{"compound": "cubic Ba3AsBr3", "space_group": "Pm-3m, No. 221", "method": "r²SCAN+D3(BJ)", "remark": "doubtful", "static dielectric constant": 11}
{"compound": "hexagonal NaBrF2", "space_group": "P6_3/mmc, No. 194", "system": "4 GPa", "method": "DFT-PBEsol", "remark": "doubtful", "static dielectric constant": 5}
{"compound": "rhombohedral ZnAlPSe", "space_group": "R3m, No. 160", "method": "DFT-PBEsol", "static dielectric constant": 10}
{"compound": "Y2WN4", "space_group": "Fddd", "method": "r²SCAN+D3(BJ)", "static dielectric constant": 17}
{"compound": "cubic CaPbF6", "space_group": "Fm-3m, No. 225", "system": "6 GPa", "method": "BLYP", "static dielectric constant": 6}
{"compound": "Mg3ZnSe4", "space_group": "R-3m", "method": "DFT-PBEsol", "remark": "doubtful", "static dielectric constant": 26}
{"compound": "orthorhombic ScGaAl2N4", "space_group": "Pmm2, No. 25", "system": "ε_biax = +2% in the (001) plane", "method": "DFT-PBEsol", "static dielectric constant": 11}
{"compound": "tetragonal Rb2NaLiSe2", "space_group": "P-4m2, No. 115", "method": "DFT-PBEsol", "static dielectric constant": 10}
{"compound": "monoclinic Sr5MgSeS5", "space_group": "Cm, No. 8", "method": "DFT-PBEsol", "static dielectric constant": 17}
{"compound": "NaCl-type SrO", "system": "under uniaxial strain of -2.4% in the [111] direction", "method": "DFT (LDA)", "static dielectric constant": 18, "experiment": "unstrained SrO (Fm-3m): static permittivity 13.3 (273 K, dielectric measurement at 2 MHz)"}
{"compound": "monoclinic Na2Ga2TeSe3", "space_group": "C2, No. 5", "method": "DFT-PBEsol", "static dielectric constant": 10}
{"compound": "tetragonal Ba2HFI2", "space_group": "P-4m2, No. 115", "system": "under uniaxial strain of -0.8% in the [110] direction", "method": "DFT-PBEsol", "static dielectric constant": 10}
{"compound": "trigonal SrSnSO6", "space_group": "P312, No. 149", "method": "DFT-PBEsol", "static dielectric constant": 11}
{"compound": "trigonal Tl6AsPO8", "space_group": "P3, No. 143", "method": "DFT-r2SCAN", "static dielectric constant": 12}
{"compound": "orthorhombic CaMgO2", "space_group": "Pmmn, No. 59", "method": "DFT-PBEsol", "static dielectric constant": 23}
{"compound": "LuFCl2", "space_group": "C2/c", "system": "at 4 GPa", "method": "DFT-r2SCAN", "static dielectric constant": 10}
{"compound": "tetragonal Mg2TeSe", "space_group": "P4/nmm, No. 129", "system": "SL with (m, n) = (2, 2)", "method": "DFT-PBEsol", "remark": "doubtful", "static dielectric constant": 27}
{"compound": "orthorhombic Ba2Sr2SSe3", "space_group": "Pmmm, No. 47", "method": "DFT-r2SCAN", "static dielectric constant": 13}
{"compound": "orthorhombic Ca2ZnO3", "space_group": "Pnma, No. 62", "method": "r²SCAN+D3(BJ)-ATM", "static dielectric constant": 14}
{"compound": "orthorhombic Mg3Hf2TiIr3Al3", "space_group": "Imm2, No. 44", "system": "ε_biax = -0.75% in the (001) plane", "method": "DFT-r2SCAN", "static dielectric constant": 34}
{"compound": "orthorhombic Ga3AlPAs3", "space_group": "Pmm2, No. 25", "system": "under uniaxial strain of -1.5% in the [010] direction", "method": "DFT-r2SCAN", "static dielectric constant": 12}
{"compound": "cubic Cs6OTe2", "space_group": "Fm-3m, No. 225", "method": "r²SCAN+D3(BJ)-ATM", "static dielectric constant": 10}
{"compound": "monoclinic K2CaZnSTe2", "space_group": "Cm, No. 8", "method": "DFT-PBEsol", "static dielectric constant": 9}
{"compound": "cubic MgZnRb2F6", "space_group": "Fm-3m, No. 225", "method": "DFT-r2SCAN", "static dielectric constant": 6}
{"compound": "trigonal LiYTe2", "space_group": "P3m1, No. 156", "method": "DFT-PBEsol", "static dielectric constant": 14}
{"compound": "Sr2OPo", "space_group": "P4/nmm", "method": "r²SCAN+D4", "static dielectric constant": 13}
{"compound": "cubic Ba2GaTaO6", "space_group": "Fm-3m, No. 225", "method": "DFT-PBEsol", "static dielectric constant": 27}
{"compound": "Li4SSe", "space_group": "P4/mmm", "method": "DFT-PBEsol", "static dielectric constant": 8}
{"compound": "tetragonal YZrTaO6", "space_group": "P4_2nm, No. 102", "method": "DFT-PBEsol", "static dielectric constant": 35}
{"compound": "trigonal LaZrBiO6", "space_group": "P312, No. 149", "system": "cell parameters taken from LaZrSbO6", "method": "DFT-PBEsol", "static dielectric constant": 20}
{"compound": "orthorhombic BiSbO3", "space_group": "Pna2_1, No. 33", "system": "under uniaxial strain of +1.5% in the [100] direction", "method": "DFT-r2SCAN", "static dielectric constant": 28}
{"compound": "monoclinic In4SnO8", "space_group": "C2/m, No. 12", "system": "-2.4% strain along the [001] axis, no transverse cell relaxation", "method": "DFT-PBEsol", "static dielectric constant": 11}